Calculated properties

HSE06 run on β-Ga2O3 (C2/m), substitutional Ge impurity at the Ga site paired with an O monovacancy (remark: Ge_Ga–v_O(+3) is lower with its parts further apart; shallow levels aren't counted) finished: highest stable charge = 3 e
HSE06 + SOC run on antiperovskite Sr3GeO (Pnma), holes finished: Seebeck coefficient at 600 K (doping 1e+21 per cm³) = 54 μV/K
r²SCAN run on GeVO2 (C2/m) finished: Curie Weiss temperature = -57 K
r²SCAN + SOC run on Co2ZnGa2 (P4/mbm) finished: magnetic anisotropy constant = -0.16 MJ/m³, magnetic anisotropy energy = -0.032 meV per magnetic atom
r²SCAN with HSE06 band edges run on rutile (TiO2), substitutional Ru impurity at the Ti site finished: zero phonon line (hole capture at charge 0) = 1.72 eV, relaxation energy (hole capture at charge 0) = 0.81 eV, mean phonon energy (hole capture at charge 0) = 73 meV, lower bound on the Huang Rhys factor (hole capture at charge 0) = 11.1, classical barrier to nonradiative capture (hole capture at charge 0) = 0.25 eV, emission peak if radiative (hole capture at charge 0) = 0.91 eV
HSE06 + SOC run on SbTe (P-3m1) finished: undoped Seebeck coefficient (a, 900 K) = 8 μV/K, undoped Seebeck coefficient (c, 300 K) = 155 μV/K, undoped Seebeck coefficient (c, 600 K) = 131 μV/K
HSE06 + SOC run on half-Heusler TaFeSb (F-43m) finished: undoped Seebeck coefficient with scattering by density of states (900 K) = -752 μV/K
r²SCAN run on SrY (P4/nmm) finished: band centre from the Fermi level (filled shells, Y 4d) = -0.70 eV
r²SCAN with HSE06 band edges run on SrBi2Nb2O9 (Cmc21), F on O's site, site 4a at 0 0.3 0.46 (remark: further charges may be stable) finished: transition level below conduction band (+1/0) = 0.20 eV
GW (G0W0@HSE06) run on CuAuSe4 (P2_1/m) finished: calculated band gap = 0.61 eV; vs lab value: optical gap 0.52 eV (roughly, at room temperature, by diffuse reflectance)
r²SCAN + SOC run on Sc2FeAuC (P4/mmm) finished: magnetic anisotropy constant = -2.04 MJ/m³, magnetic anisotropy energy = -0.99 meV per magnetic atom
r²SCAN with hybrid band edges run on amorphous Ti0.7Al0.3O1.35N0.34 on GaN (remark: a learned potential made the glass; this method missed its lab check) finished: hole barrier = 0.113 eV